First-principles data

As9Eu14Ga3P3 (space group R3) / PBE+U / net magnetization: 3.35 μB/atom
Fe2CoPt (space group Pmmm) / LDA / net magnetization: 1.65 μB/atom
Cr4MgO8 (space group R-3m) / GGA-PBEsol / net magnetization: 0.77 μB/atom
rutile MnF2 (space group P42/mnm), +3.6% biaxial strain in the (001) plane, other dimensions held / SCAN (remark: not the ground state) / net magnetization: 1.67 μB/atom
CuLiMnO3 (space group C2/m) / r²SCAN / net magnetization: 0.00 μB/atom
FePd3 (space group Pm-3m), in the unit cell of Ni3Fe / SCAN / net magnetization: 1.07 μB/atom [experiment: unstrained FePd3 (Cu3Au type, Pm-3m): saturation moment per atom 1.1 μB (atomically ordered, low temperature)]
BaCaCr2O6 (space group P4/mmm) / GGA-PBEsol (remark: not the ground state) / net magnetization: 0.39 μB/atom
Mn2Ni4InGa (space group R-3m), -2.4% uniaxial strain along [1-100] / GGA-PBEsol / net magnetization: 1.01 μB/atom [experiment: unstrained Mn2Ni4InGa (alloy, Fm-3m): saturation moment per atom 1.034 μB (6 K, SQUID magnetometry)]
V3C2F (space group P-4m2), +2.4% biaxial strain in the (001) plane / r²SCAN / net magnetization: 0.51 μB/atom
CoOSSr (space group Cmcm) / GGA-PBE (remark: not the ground state) / net magnetization: 0.73 μB/atom
CoPd (space group P-6m2) / GGA-PBE / net magnetization: 1.14 μB/atom [experiment: CoPd (Fm-3m): saturation moment per atom 1.16 μB (extrapolated to 0 K and infinite field, magnetic induction)]
MnPd (space group Pm-3m), in the unit cell of HgMn / GGA-PBE / net magnetization: 0.00 μB/atom
CoMn (space group Amm2) / GGA-PBEsol / net magnetization: 0.00 μB/atom
HfNiSn (hafnium nickel tin) (space group F-43m), in the unit cell of HfPdSn / r²SCAN / net magnetization: 0.00 μB/atom
CHfNV (space group P4/mmm), biaxially strained by +2% in the (001) plane / r²SCAN (remark: doubtful) / net magnetization: 0.41 μB/atom
double perovskite Ba2IrLaO6 (space group R-3), biaxially strained by -2.4% in the (0001) plane / revPBE / net magnetization: 0.20 μB/atom